* Ga2 Se1 Te1 (R3m, no. 160): HSE06@PBE theoretical electronic band gap 0.74 eV [experiment: GaTe0.5Se0.5 (alloy, monoclinic, C2/m): band gap = 1.8 eV (nanostructure, photoluminescence)]
* iron (Fe), thin (0001)-oriented layer, ~10 Å thick, outermost Fe replaced by Ru: PBEsol (remark: doubtful) magnetization M 0.07 μB/atom
* Mo1 Se1 Te1 (P-3m1, no. 164), 2D sheet, 3-layer-thick film: PBE+D3(BJ) (remark: doubtful) electron affinity 4.40 eV
* Nb4Ta2C3 (niobium tantalum carbide) (C2/m, no. 12), (1 1 0) surface, slab thickness = 9.2 Å: PBE mean nearest-neighbor separation 2.135 Å, film thickness (nucleus to nucleus) 8.377 Å, smallest interatomic separation 2.050 Å
* FePd (R-3m), (10-10) surface, 5.5 Å film: PBE work function 4.45 eV
* VReSi4 (vanadium rhenium silicide), thin (100)-oriented layer, t_film ≈ 8 Å, surface ∥ parent {001}_tet, Sn replacing the outermost Si: vdW-DF-cx DOS near EF (about ±0.2 eV) 0.663 states/eV per atom
* TiNb3Al2C2 (titanium niobium aluminum carbide) (P3m1, no. 156): PBE DOS near EF (about ±0.4 eV) 0.371 states/eV per atom
* (1 1 0) O4 Si1 Sn1 surface (C222_1, no. 20), slab thickness = 5.1 Å: PBE ionization potential (IP) 8.48 eV
* ZrPtSi (Pnma), (010) surface, 3.9 Å film: MACE-MPA-0 (machine-learned potential) E_surf 2.10 J/m2
* HfTiC2 (hafnium titanium carbide) (P4/mmm, no. 123): PBE DOS near EF (about ±0.2 eV) 0.149 states/eV per atom
* PbSiGe6 (Amm2): PBEsol formation energy per atom 0.15 eV atom⁻¹
* Ge3 N8 Zr3 (C2, no. 5), neutral Ge vacancy (V_Ge) (site 2 of 2), 28-atom supercell, elemental reference states: PBEsol (remark: doubtful: it includes the strain energy of another functional's geometry) formation energy 4.81 eV
* S1 Se1 Sn2 (Pmc2_1, no. 26), 2D sheet, 2-layer-thick film: HSE06@PBE theoretical electronic band gap 1.24 eV
* low cristobalite (silica), (0 0 1) surface, slab thickness = 10.6 Å: vdW-DF-cx ionization potential (IP) 8.20 eV [experiment: SiO2 (amorphous): ionisation energy = 9.4 eV]
* (11-20) Ba1 F1 N1 Sr1 surface (R3m, no. 160), slab thickness = 5.8 Å: PBEsol ionization potential (IP) 2.24 eV
* TiTaO4 (titanium tantalum oxide) (I4_1md, no. 109), Pb-on-Ti substitution (Pb_Ti), 1 out of 6: PBE DOS near EF (about ±0.4 eV) 0.314 states/eV per atom, spin polarisation of the electronic states near the Fermi level 62.09 %, net magnetic moment of the simulation cell (spin only) 3.978 μB, maximum site-projected spin moment 0.557 μB